crystal, space group, system, functional, remark, result, observed
Cu2ZnSnO4, C2/m, -, rigid-ion Morse (force field), -, atomic volume 12 Å3/atom, -
K2CN2, C2/m, -, DFT-r2SCAN, -, atomic volume 18 Å3/atom, -
PtS3Se5Sn3, #156, -, DFT-HSE06, -, computed energy gap 0.9 eV, -
Fe2MnNi, #166, -, DFT-r2SCAN, -, total magnetic moment per atom 2.5 μB/atom, -
La2O4SeTeY2, #38, -, GAM, -, computed minimum direct band gap 1.839 eV, -
H2IK, #59, -, optB88-vdW, -, directional harmonic mean hole mass ⟨1/mh*⟩⁻¹ 1.390 m0, -
Cu2MnSe4Zr, #42, -, DFT-r2SCAN, -, largest on-site spin moment 4.376 μB, -
CdS3SeZn3, #160, +3% shear deformation between [0001] and [11-20], DFT-r2SCAN, -, E_strain 1.381 meV/atom; shear stress component 0.678 GPa, -
Bi2CaO6, #162, biaxially strained by -0.5% in the (0001) plane, rVV10, -, computed minimum direct band gap 1.658 eV, -
BBrCd2ClKO3, #146, -, DFT-PBEsol, -, E_f -1.7 eV atom⁻¹, -
Co3HfSc2, #123, -, DFT-PBEsol, -, total magnetic moment per atom 0.2 μB/atom, -
CdHgZn2Te4, Cm, +2% uniaxial strain along [100], TASK, -, computed energy gap 1.2 eV, -
Mg6SrY, #123, using the CaMg6Y cell parameters, r2SCAN+SOC, -, N(E) within ~0.2 eV of EF 0.728 states/eV per atom, -
BrLaO, #129, at 1.5 GPa, PET-OMAD-S (machine-learned potential), without LO-TO splitting, highest optical phonon frequency at Γ 392 cm⁻¹, -
Ga2ScAsS3, Cm, -, evGW@r2SCAN, -, computed energy gap 2.6 eV, -
GeNaP, #160, -, r2SCAN+rVV10, -, computed minimum direct band gap 1.909 eV, -
BaS2, #71, biaxially strained by +2.4% in the (010) plane, DFT-HSE06, -, computed energy gap 2.1 eV, "BaS2 (C2/c): optical gap = 2.7 eV (give or take 0.1, taken as an indirect gap, at room temperature, from a Tauc plot of transmittance, on a polycrystalline film)"
Al3Co4Ge, #123, -, DFT-HSE06, -, N(E) within ~0.2 eV of EF 0.261 states/eV per atom; spin polarization near EF 9.32 %; largest on-site spin moment 0.976 μB, -
Cl6SnSr, #225, -, DFT-PBEsol, -, atomic volume 37 Å3/atom, -
Ga2Mg, #191, -, DFT-r2SCAN, -, ρ 5.035 g/cc; average distance from each atom to its closest neighbor 2.751 Å; lattice parameter a 4.527 Å; unit cell dimension c 3.042 Å; avg. NN distance at the Ga site (3 neighbors) 2.614 Å, -
TiAg2Al, Fm-3m, -, PBEsol+DMFT, -, computed energy gap 0.0 eV, -
CoO2Pd delafossite, -, at 10 GPa, SevenNet-l3i5 (machine-learned potential), -, atomic volume 11 Å3/atom, -
AgAu5Cd2, #139, using the AgAu5In2 cell parameters, DFT-HSE06, doubtful: it relaxed to a cell whose proportions differ from the given one's by over 8%, computed energy gap 0.0 eV, -
Al4As2BiN, #82, -, vdW-DF3-opt2, -, computed energy gap 0.0 eV, -
Fe4Sn3, I4/mmm, -, r2SCAN+rVV10, -, N(E) within ~0.2 eV of EF 0.527 states/eV per atom; spin polarization near EF -38.95 %; largest on-site spin moment 2.785 μB, -
CsNaS2Zn, #119, -, DFT-PBEsol, without LO-TO splitting, highest optical phonon frequency at Γ 351 cm⁻¹, -
ordered Mg0.75Cd0.25S, #115, -, PBEsol+SOC, -, lowest q = 0 optical phonon frequency ν_opt (minus sign if imaginary) 59.89 cm⁻¹, -
CsLi5Bi2, P3m1, -, DFT-PBEsol, -, lowest q = 0 optical phonon frequency ν_opt (minus sign if imaginary) 23.71 cm⁻¹, -
GaAl2P3, P3m1, at 4 GPa, DFT (LDA), -, atomic volume 19 Å3/atom, -
Na2PRbS4, #121, -, PET-OMat-S (machine-learned potential), without LO-TO splitting, highest optical phonon frequency at Γ 515 cm⁻¹, -
CMgN2, #194, at 3 GPa, DFT-PBEsol, -, atomic volume 10 Å3/atom, -
Br5ILi2Te, #8, "+2% [100] uniaxial strain, lateral dimensions fixed", ωB97X, -, computed minimum direct band gap 6.732 eV, -